DFT results

Experiment gives unstrained CdTe (zinc blende, F-43m) a band gap of 1.5 eV. GW (G0W0@PBE) predicts that sphalerite-type cadmium(II) telluride (+0.5% biaxial strain in the (110) plane) has a calculated band gap of 1.4 eV.

DFT (PBE) gives ordered Ba0.5Sr0.5RuO3 [No. 38] (+3% uniaxial strain along [100]) a lattice constant a of 7.763 Å, a lattice constant b of 3.271 Å, a lattice constant c of 10.31 Å, a density of 6.636 g/cm³, a mean distance to the nearest neighbour of 2.149 Å and a shortest distance from Sr to its first shell of neighbours of 2.575 Å.

DFT-LDA gives LaLuO3 (lanthanum lutetium oxide) [No. 156] a volume of 14 Å³ per atom.

SevenNet-0+D3(BJ) (machine-learned potential) predicts that Na3AlSiSe [Ima2] (remark: without LO-TO splitting) has a highest zone-center phonon frequency of 380 cm⁻¹.

Experiment gives AgInTe2 (I-42d) a bulk modulus of 29.6 GPa (chalcopyrite). DFT (PBE) predicts that AgInTe2 (silver indium ditelluride) [No. 122] has a bulk modulus of 37 GPa.

DFT (PBE) predicts that CuMnTiP [No. 141] has a volume of 13 Å³ per atom.

DFT-LDA gives TaNbMo2P4 [Amm2] (+3% biaxial strain in the (001) plane) a density of states within about 0.2 eV of the Fermi level of 0.512 states/eV per atom.

Experiment gives Ti (P63/mmc) a volume of 17.66 Å³/atom (diffraction). DFT (PBEsol) predicts that alpha-titanium [No. 194] has a volume of 17 Å³ per atom.

DFT (PBE) gives ordered Sn0.5Ge0.25Si0.25 [No. 25] (+2% biaxial strain in the (001) plane, other dimensions held) (remark: without LO-TO splitting) a highest zone-center phonon frequency of 313 cm⁻¹.

vdW-DF2 gives ordered LiCl0.75Br0.25 [No. 65] (-1% uniaxial strain along [100]) a volume of 19 Å³ per atom.

DFT (PBEsol) gives ordered CaZr0.5Ti0.5O3 [No. 99] a shear modulus (Hill average) of 46.37 GPa, a Young's modulus (Hill average) of 122.7 GPa, an elastic constant C11 of 247.6 GPa, an elastic constant C12 of 77.17 GPa and an elastic constant C13 of 90.78 GPa.

DFT (PBEsol) predicts that Mg3Sn [Pm-3m] has a density of states within about 0.2 eV of the Fermi level of 0.375 states/eV per atom.

DFT (PBE) predicts that NbTaCN [No. 6] (+1.5% uniaxial strain along [100]) has a density of states within about 0.2 eV of the Fermi level of 0.583 states/eV per atom, an energy relative to the unstrained cell of 0.775 meV/atom and a uniaxial stress, positive in tension of 1.390 GPa.

r2SCAN meta-GGA predicts that NaInO [No. 123] (+1% biaxial strain in the (001) plane) has a calculated band gap of 0.0 eV.

DFT-LDA predicts that TaGeC2 [P63mc] (on the lattice of TaSiC2) has a mean distance to the nearest neighbour of 1.960 Å and a mean distance from the Ge site to its 4 nearest neighbours of 1.939 Å.

DFT (PBEsol) gives MnCrSTe [No. 156] a volume of 17 Å³ per atom.

SevenNet-0 (machine-learned potential) gives ScMg4Na [No. 216] a longitudinal speed of sound in a polycrystal of 5.476 km/s, a transverse speed of sound in a polycrystal of 2.762 km/s and an elastic Debye temperature of 313.4 K.

DFT (PBE) predicts that Cu2AgCo5 [No. 6] has a shortest distance from Ag to its first shell of neighbours of 2.561 Å and a longest distance from Ag to its first shell of neighbours of 2.625 Å.

DFT (PBEsol) gives Ga3AlP3As [Cm] (-1.5% biaxial strain in the (010) plane) a longest distance from Al to its first shell of neighbours of 2.423 Å and a strain normal to the (010) plane of 0.920 %.

PET-OMAD-S (machine-learned potential) gives SnHgLi2 [No. 216] an elastic constant C11 of 41.84 GPa, an elastic constant C12 of 41.82 GPa and an elastic constant C44 of 31.83 GPa.

PET-OMat-S (machine-learned potential) predicts that ordered RuSi0.25Ge0.75 [No. 146] (remark: without LO-TO splitting) has a highest zone-center phonon frequency of 396 cm⁻¹.

DFT (PBEsol) predicts that Al4CuAu [No. 97] (+2% uniaxial strain along [001]) has a density of states within about 0.2 eV of the Fermi level of 0.353 states/eV per atom, an energy relative to the unstrained cell of 3.263 meV/atom and a uniaxial stress, positive in tension of 3.135 GPa.

rSCAN gives ordered Hg0.5Zn0.5S [No. 156] a mean electron effective mass of 0.11 electron masses.

MACE-MPA-0 (machine-learned potential) predicts that CoMnV2As2 [No. 160] has a formation energy of -0.3 eV per atom.

DFT-LDA gives SnBaO2S [No. 123] (at 1.5 GPa) (remark: doubtful) a density of states within about 0.2 eV of the Fermi level of 0.101 states/eV per atom.

DFT-LDA gives ordered Si0.5Ge0.5O2 [No. 113] a mean electron effective mass of 0.33 electron masses.

PBE+D3(BJ) predicts that CdZn5Se6 [Amm2] has a volume of 26 Å³ per atom.

DFT (PBEsol) gives CdZnGe2O6 [R3] (on the lattice of CdZnHf2O6) (remark: doubtful) a mean electronic relative permittivity of 5.542 and a long-wavelength refractive index (mean over directions) of 2.354.

DFT (PBEsol) gives a 2D sheet of GeBiSbTe4 (+1% biaxial strain in its plane) (remark: doubtful) an ionization potential of 5.2 eV.

GFN1-xTB (tight binding) predicts that MoWS4 [P-6m2] (-1% biaxial strain in the (0001) plane) (remark: doubtful: it relaxed to a cell whose proportions differ from the given one's by over 8%; without LO-TO splitting) has a highest zone-center phonon frequency of 451 cm⁻¹.

r2SCAN meta-GGA predicts that CoWGe [No. 189] (spins alternating (0001) planes) has a density of states within about 0.4 eV of the Fermi level of 0.939 states/eV per atom and a largest spin moment on one atom of 1.205 μB.

DFT (PBEsol) gives LiInO2 (lithium indate) [No. 166] a volume of 14 Å³ per atom.